Simulation summary

Task: estimate the r2SCAN result for Au2Ag6Bi (space group Immm) (remark: doubtful).
Answer: electronic density of states near the Fermi level (within about 0.2 eV) 0.245 states/eV per atom

Task: estimate the rMS-RPBEl result for CoIrAgCu (space group Pmm2).
Answer: net spin moment 0.6 μ_B/atom

Task: estimate the PET-OMat-S (machine-learned potential) result for H4CoNBr3 (space group P63).
Answer: single-crystal elastic constant C11 -50.65 GPa, single-crystal elastic constant C12 109.6 GPa, single-crystal elastic constant C13 5.77 GPa, single-crystal elastic constant C33 34.95 GPa and single-crystal elastic constant C44 -27.26 GPa

Q: What does B3LYP give for Ruddlesden–Popper Ba3Hf2S7 (space group I4/mmm) (+2.4% shear strain between [110] and [001])?
A: The calculated bandgap energy is 1.9 eV.

Q: What does HSE06 give for KMg4As3 (space group R-3m)?
A: The mean atomic volume is 25 Å^3/atom.

Task: estimate the MS1 result for CoAl2TeO8 (space group Cmmm) (remark: doubtful: it includes the strain energy of another functional's geometry).
Answer: formation energy from the elements -2.0 eV atom⁻¹

Q: What does HSE06 give for uranium diantimonide (USb2) (space group P4/nmm) (+1.5% uniaxial strain along [110])?
A: The net spin moment is 0.0 μ_B/atom.

Task: estimate the PBEsol result for MnP-type PdSi (space group Pnma) (+2.25% uniaxial strain along [010]).
Answer: electronic density of states near the Fermi level (within about 0.2 eV) 0.224 states/eV per atom, total energy per atom referenced to zero strain 2.090 meV/atom and applied uniaxial stress (σ > 0 for tension) 2.179 GPa

Q: What does r2SCAN give for Ti3VO8 (space group Immm) (-0.75% biaxial strain in the (100) plane)?
A: The mean atomic volume is 10 Å^3/atom.

Task: estimate the r2SCAN result for CrB-type scandium monosilicide (space group Cmcm).
Answer: unit cell dimension a 4.002 Å, length of lattice vector b 9.903 Å, c-axis length 3.661 Å, volumetric mass density 3.344 g cm⁻³, mean nearest-neighbour distance 2.601 Å and distance from scandium to the closest atom in its first coordination shell 2.773 Å
As measured, it has a = 3.988, b = 9.882, c = 3.659 Å (powder, experimental cell quoted from ICSD 42946, on the paper's own axes) and a density of 3.363 g/cm³ (X-ray).

Task: estimate the SOGGA result for CdZn3Se3Te (space group R3m).
Answer: calculated bandgap energy 0.4 eV

Q: What does LDA give for Ti4TaAl5 (space group P4/mmm)?
A: The formation energy from the elements is -0.4 eV atom⁻¹.

Task: estimate the SevenNet-l3i5 (machine-learned potential) result for Co7Ni3 (space group C2/m).
Answer: lowest zone-centre optic mode frequency (negative when imaginary) 108.9 cm-1

Task: estimate the PBEsol result for Rb2Sn2O3 (space group R-3m) (remark: doubtful).
Answer: mean clamped-ion dielectric constant 5.247 and n_avg (long-wavelength limit, mean over directions) 2.291

Q: What does MACE-MPA-0 (machine-learned potential) give for Au2ZnGa3 (space group Pn-3m) (remark: without LO-TO splitting)?
A: The highest Γ-point phonon frequency is 168 cm-1.

Task: estimate the revPBE0 result for SrPb5Te6 (space group C2/m) (+3% biaxial strain in the (001) plane).
Answer: calculated lowest direct bandgap 2.197 eV

Q: What does HSEsol give for NbPtAg3Pd (space group C2/m) (remark: doubtful: it includes the strain energy of another functional's geometry)?
A: The energy relative to the ordered Pm structure is 12.37 meV/atom.

Q: What does r2SCAN give for LiMgNiPb (space group F-43m)?
A: The mean atomic volume is 16 Å^3/atom.

Task: estimate the HSE06 result for La3LuSc2O9 (space group P3m1) (-1% biaxial strain in the (0001) plane).
Answer: electron band mass 1.58 m₀

Task: estimate the r2SCAN result for cubic Laves phase HfNi2.
Answer: electronic density of states near the Fermi level (within about 0.2 eV) 0.559 states/eV per atom

Q: What does r2SCAN give for In3AsS3 (space group P21/m)?
A: The Debye temperature from elastic constants is 269.1 K.

Q: What does PBEsol give for lithium nitrate (LiNO3) (space group R-3c) (+1% uniaxial strain along [1-100])?
A: The lowest zone-centre optic mode frequency (negative when imaginary) is 128.2 cm-1, the mean clamped-ion dielectric constant is 2.707 and the n_avg (long-wavelength limit, mean over directions) is 1.645.
In experiments on unstrained LiNO3 (R-3c), the refractive index is 1.435 (at 589 nm, along c).

Q: What does SevenNet-0 (machine-learned potential) give for Cd3S2Te (space group P63mc)?
A: The single-crystal elastic constant C44 is 10.38 GPa, the polycrystalline Poisson's ratio ν (Hill average) is 0.373, the v_L (polycrystal) is 3.377 km s⁻¹, the transverse wave speed c_T in a polycrystalline solid is 1.518 km s⁻¹ and the Debye temperature from elastic constants is 165.2 K.

Task: estimate the PET-MAD-S 1.6 (machine-learned potential) result for Lu6O3N2 (space group C2/m) (+0.75% biaxial strain in the (100) plane).
Answer: total energy per atom referenced to zero strain 1.585 meV/atom and average in-plane normal stress (+ tensile, − compressive) 2.267 GPa

Task: estimate the PBEsol result for Co9Cu5 (space group Amm2) (+1.2% biaxial strain in the (001) plane).
Answer: unit cell dimension a 4.066 Å, length of lattice vector b 17.41 Å, c-axis length 4.292 Å, volumetric mass density 9.272 g cm⁻³, mean nearest-neighbour distance 2.453 Å and distance from copper to the closest atom in its first coordination shell 2.459 Å

Task: estimate the rev-vdW-DF2 result for ZrSeTe (space group P21/m) (at 2 GPa).
Answer: mean atomic volume 26 Å^3/atom

Task: estimate the PBEsol result for FeSi-type chromium monosilicide (+1.5% biaxial strain in the (110) plane).
Answer: total energy per atom referenced to zero strain 7.156 meV/atom and average in-plane normal stress (+ tensile, − compressive) 6.330 GPa

Q: What does DD-r²SCANH give for niobium pentoxide (Nb2O5) (space group C2/m)?
A: The calculated bandgap energy is 5.1 eV.
Measurements on Nb2O5 (phase not stated) find a band gap of 3.4 eV (n-type).

Task: estimate the HSE03 result for Al6NPAs4 (space group Pm).
Answer: calculated lowest direct bandgap 0.475 eV

Task: estimate the HSE06+D3 result for carbon dioxide (CO2) (space group Pa-3) (at 4 GPa).
Answer: calculated lowest direct bandgap 8.951 eV

Q: What does SCAN give for TaRhCoCu (space group F-43m)?
A: The calculated bandgap energy is 0.0 eV.

Task: estimate the HSE06 result for ZrSnSi2O8 (space group I-4) (-3% biaxial strain in the (001) plane).
Answer: threshold energy for strong absorption (10 per micrometer) 5.908 eV, spectral reflectance at 589 nm 10.06 %, refractive index at 589 nm 1.929, imaginary refractive index (589 nm) 0.000, refractive index at 193 nm 2.312 and imaginary refractive index (193 nm) 0.303